When Ga$_{3}$IrSr (I4mm, #107) is calculated with PBEsol, the ρλ figure of merit for basal-plane transport is 10.41 10⁻¹⁶ Ω m², the ρ$_{0λ}$ along c is 18.44 10⁻¹⁶ Ω m², the Poisson's ratio (Voigt–Reuss–Hill average) is 0.331, the speed of sound (longitudinal, polycrystalline) is 3.760 km/s, the isotropic aggregate V$_{S}$ is 1.891 km/s and the θ$_{D}$ from the mean sound velocity is 232.7 K.

We ran mBEEF on Al5B2P2Sb5 (R3m) (on the lattice of Al5B2P2As5) and found that its density of states within about 0.4 eV of the Fermi energy is 0.091 states/eV per atom.

When CsIn$_{2}$ (Imma, #74) is calculated with r2SCAN+SOC (remark: doubtful: it includes the strain energy of another functional's geometry), the formation energy from the elements is -0.21 eV atom⁻¹.

When EuNi$_{3}$ (R$\bar{3}$m, #166) is calculated with r2SCAN (remark: without LO-TO splitting), the ω$_{max}$(Γ) is 281 cm⁻¹.

When Ga$_{3}$Mg$_{5}$Sr$_{2}$ (Amm2, #38) is calculated with HSE06, the isotropic aggregate V$_{S}$ is 2.507 km/s and the θ$_{D}$ from the mean sound velocity is 281.0 K.

When Br$_{3}$INb$_{2}$O$_{2}$ (P1, #1) (uniaxially strained by +2% along [010]) is calculated with HSE06+D3(BJ), the computed band-gap energy is 1.71 eV.

When BaNaO$_{6}$Ta$_{2}$ (P4/mmm, #123) is calculated with HSE06, the formation energy from the elements is -2.84 eV atom⁻¹.

We ran SCAN+rVV10 on Al$_{2}$S$_{3}$ (dialuminum trisulfide) (Pbcn, #60) and found that its V/N is 16.6 Å^3/atom.

When AlBiIn$_{3}$P$_{3}$ (Cm, #8) is calculated with PBEsol, the compression modulus is 59 GPa.

We ran LDA on Cl$_{4}$CsInK$_{2}$ (P2/m, #10) and found that its formation energy from the elements is -1.80 eV atom⁻¹.

We ran N12 on Cl$_{4}$Cs$_{2}$Yb (I4/mmm, #139) (external pressure of 1.5 GPa) and found that its softest optical mode frequency at q = 0 (negative if unstable) is -72.74 cm⁻¹.

When ordered Sc$_{0.75}$In$_{0.25}$N (P$\bar{4}$3m, #215) is calculated with SCAN+rVV10, the V/N is 14.7 Å^3/atom.

When monoclinic yttrium sesquioxide (C2/m, #12) (+2.25% shear, axes [100] and [010]) is calculated with r2SCAN, the average distance from each atom to its closest neighbor is 2.231 Å, the shortest Y–X distance (X in the first shell) is 2.186 Å and the longest Y–neighbour distance in the first coordination sphere is 2.711 Å.

When ordered Sc$_{0.75}$Ga$_{0.25}$N (Cmmm, #65) (fixed Sc$_{3}$InN$_{4}$ cell) is calculated with HSE06, the computed band-gap energy is 1.67 eV.

We ran SevenNet-0 (machine-learned potential) on Bi$_{2}$NaO$_{6}$Y (R3, #146) and found that its C$_{44}$ is 35.74 GPa, its Poisson's ratio (Voigt–Reuss–Hill average) is 0.310, its speed of sound (longitudinal, polycrystalline) is 4.381 km/s, its isotropic aggregate V$_{S}$ is 2.301 km/s and its θ$_{D}$ from the mean sound velocity is 307.4 K.

When WO$_{2}$ (tungsten(IV) oxide) (R3m, #160) is calculated with rVV10, the computed band-gap energy is 0.95 eV.

We ran PBEsol on Sn$_{5}$Te (C2/m, #12) and found that its θ$_{D}$ from the mean sound velocity is 177.0 K.

When AuCd-type IrMo (uniaxially strained by -2% along [001]) is calculated with MACE-MPA-0 (machine-learned potential), the V/N is 14.7 Å^3/atom. When unstrained IrMo (Pmma) is measured, the volume is 14.64 Å³/atom (diffraction).

When AgTbTe$_{2}$ (P$\bar{4}$2$_{1}$m, #113) is calculated with HSEsol, the maximum local spin moment is 6.027 μB.

We ran LDA on GeLiNbOs (F$\bar{4}$3m, #216) and found that its Voigt–Reuss–Hill shear modulus is 87.07 GPa, its Young's modulus (Voigt–Reuss–Hill average) is 229.1 GPa, its C$_{11}$ is 272.9 GPa, its C$_{12}$ is 174.0 GPa and its C$_{44}$ is 127.1 GPa.

We ran HSE06 on AgMg$_{2}$Pt (Cmmm, #65) and found that its computed band-gap energy is 0.00 eV.

When YVO$_{4}$ (yttrium vanadate) (I4$_{1}$/amd, #141) is calculated with PET-OMat-S (machine-learned potential), the lattice thermal conductivity (κ$_{xx}$ + κ$_{yy}$ + κ$_{zz}$)/3 at 300 K is 7.014 W m-1 K-1, the κ$_{L}$ perpendicular to c at 300 K is 5.860 W m-1 K-1, the c-axis lattice thermal conductivity at 300 K is 9.321 W m-1 K-1 and the directionally averaged lattice thermal conductivity at 300 K without isotope scattering is 7.025 W m-1 K-1. When it is measured, the thermal conductivity is 8.9 W/(m K) (in the basal plane, 295 K, quasi-one-dimensional flash method) and the thermal conductivity is 9.5 W/(m K) (single crystal, along c, undoped, approximate literature average).

We ran HSE06 on As$_{2}$Ga$_{4}$InP$_{3}$ (R3m, #160) and found that its computed min. direct gap is 1.601 eV.

When PdSb$_{2}$Zn (P$\bar{3}$m1, #164) is calculated with HISS, the computed band-gap energy is 0.00 eV.

We ran HSE06 on ordered In$_{0.5}$Ga$_{0.5}$P (P3m1, #156) (external pressure of 1 GPa) and found that its computed band-gap energy is 1.52 eV. Measurements on In0.5Ga0.5P (alloy, F-43m) at ambient pressure find a band gap of 1.9 eV (298 K, direct, random alloy (disordered Ga/In)).

We ran PET-MAD-S 1.6+D3(BJ) (machine-learned potential) on BGaP$_{2}$ (R3m, #160) (uniaxially strained by +3% along [1$\bar{1}$00]) and found that its V/N is 15.8 Å^3/atom.

We ran SevenNet-0 (machine-learned potential) on ordered Sn$_{0.5}$Ge$_{1.5}$C (Cm, #8) (external pressure of 4 GPa) (remark: doubtful: it relaxed to a cell whose proportions differ from the given one's by over 8%) and found that its softest optical mode frequency at q = 0 (negative if unstable) is 56.61 cm⁻¹.

When Mo$_{3}$SSe$_{4}$Te (Cm, #8) ((100) in-plane biaxial strain of -3.6%) is calculated with rVV10 (remark: doubtful: two programs disagree under rVV10), the ΔE vs. the undeformed cell is 20.81 meV per atom.

We ran PBEsol on CdPb$_{3}$SeTe$_{3}$ (Amm2, #38) and found that its conduction-band effective mass is 0.21 mₑ.

We ran PET-MAD-S 1.6 (machine-learned potential) on SnSrTe$_{4}$Tl$_{2}$ (I$\bar{4}$2m, #121) and found that its V/N is 35.9 Å^3/atom.

We ran GAM on c-boron monoarsenide and found that its V/N is 13.7 Å^3/atom. In experiments on it, the volume is 13.63 Å³/atom (diffraction).

When Sn2Ge2Se3Te (Pm) (+4.5% uniaxial strain along [010]) is calculated with rVV10, the V/N is 28.8 Å^3/atom.